First-principles data

ordered Zr₀.₅Ti₀.₅N (space group R3̄m); WC; average DOS within approximately ±0.2 eV of the Fermi level: 0.389 states/eV per atom; mean Fermi speed: 6.910 10⁵ m/s
NbW3Se8 (space group Pmm2), -3% uniaxial strain along [100]; LAK; average DOS within approximately ±0.4 eV of the Fermi level: 0.242 states/eV per atom
LuGa₂AlO₆ (space group Cm), at 3 GPa; PBE; volumetric mass density: 6.177 g/cm³; average nearest-neighbor distance: 1.879 Å; mean bond length between the Lu site and its 4 nearest neighbours: 2.192 Å
MoReS₄ (space group Pm), +3% biaxial strain in the (001) plane; PBE+D3(BJ); E_strained − E_unstrained: 15.54 meV/atom; ⟨σ∥⟩ (tension positive): 4.291 GPa
delta′-Ti2N (space group I41/amd), -2% biaxial strain in the (100) plane; PET-MAD-S 1.6 (machine-learned potential); E_strained − E_unstrained: 12.68 meV/atom; ⟨σ∥⟩ (tension positive): -8.144 GPa
ScGaB2N4 (space group P-42m); PET-OMat-S (machine-learned potential); bulk elastic modulus: 216 GPa
ordered Zr₀.₂₅Ti₀.₇₅Si (space group Cmc2₁); PBE; formation enthalpy: -0.8 eV atom⁻¹
ordered Bi₂Se₀.₇₅S₀.₂₅ (space group P3m1); PBE+D3(BJ); V/N: 30 Å³ per atom
type-VIII clathrate Si, +1.2% uniaxial strain along [001]; GFN1-xTB (tight binding); V/N: 24 Å³ per atom [observed: unstrained Si (Fd-3m): volume = 20.02 Å³/atom (300 K, diffraction)]
EuPdPtAs₂ (space group P4/nmm); PBE; V/N: 20 Å³ per atom
WSeTe (space group P-6m2); LDA; theoretical minimum vertical band gap: 0.655 eV
K2NiF4-type Sr₂VO₄; r2SCAN; V/N: 13 Å³ per atom [observed: volume = 13.22 Å³/atom (diffraction)]
IrCuAl6 (space group P-6m2); revTPSS; V/N: 15 Å³ per atom
TaVN₂ (space group Imm2); rSCAN; average DOS within approximately ±0.2 eV of the Fermi level: 0.068 states/eV per atom
AgNiAsCl (space group R3m), +1.5% biaxial strain in the (0001) plane; PBEsol; unit-cell edge length a: 3.313 Å; lattice parameter c: 22.30 Å; volumetric mass density: 6.510 g/cm³; average nearest-neighbor distance: 2.396 Å; shortest Ni nearest-neighbour distance: 2.309 Å; largest Ni–ligand distance in the first coordination shell: 2.510 Å
Lu₂Fe₁₇C₃ (space group R3̄m); PBE; formation enthalpy: -0.1 eV atom⁻¹